Computed values

DFT (LDA) run on MnVO4 [Cmmm] finished: density of states within about 0.4 eV of the Fermi energy = 0.503 states/eV per atom, spin polarization near the Fermi level = -30.06 %, maximum atom-resolved spin moment = 2.314 μ_B
DFT (LDA) run on (11-20) Cl2ITl3 surface [P-6m2, no. 187], 9.2-Å-thick slab finished: VBM depth below vacuum = 5.6 eV
DFT (PBEsol) run on NiGe (nickel monogermanide), film with its surfaces parallel to the (100) planes, approximately 8 Å thick, with Si on the outermost Ge sites finished: density of states within about 0.2 eV of the Fermi energy = 0.539 states/eV per atom
r2SCAN+rVV10 run on (100) Ge2Rh2Y surface [I4/mmm, no. 139], 8.2-Å-thick slab finished: density of states within about 0.2 eV of the Fermi energy = 0.535 states/eV per atom
PBE0@PBE run on matlockite (ClFPb), In_Pb, 12.5% In doping, -1.5% biaxial strain in the (001) plane (remark: doubtful) finished: calculated maximum bandgap in the neighbourhood of the Fermi energy = 1.974 eV [experiment: undoped ClFPb (P4/nmm): optical gap 4.59 eV (single crystal, transmission edge)]
DFT (LDA) run on Ga4Al2As5N [Pm], neutral Al vacancy (next to 1 N), 24-atom cell, from the pure elements (remark: doubtful: it includes the strain energy of another functional's geometry) finished: defect formation enthalpy ΔH_f = 3.5 eV
DFT (r2SCAN) run on ordered Mg0.5Cd0.5PbO2 [I4mm, no. 107] (remark: doubtful: it includes the strain energy of another functional's geometry) finished: heat of formation = -1.5 eV atom⁻¹
DFT (PBEsol) run on HfZr2TiN4 [P2/m], neutral N vacancy (next to 1 Hf, 2 Ti and 3 Zr), 32-atom cell finished: density of states within about 0.4 eV of the Fermi energy = 0.357 states/eV per atom